DFT results

optB86b-vdW gives C14 Laves phase NbFe2 in P63/mmc a Nb spin moment of 0.11 μB and a Fe spin moment of 1.15 μB. Experiment gives HfN (Fm-3m) a volume of 11.53 Å³/atom (diffraction). HSE06+D3 gives rock-salt HfN in Fm-3m an average volume per atom of 11 Å^3/atom.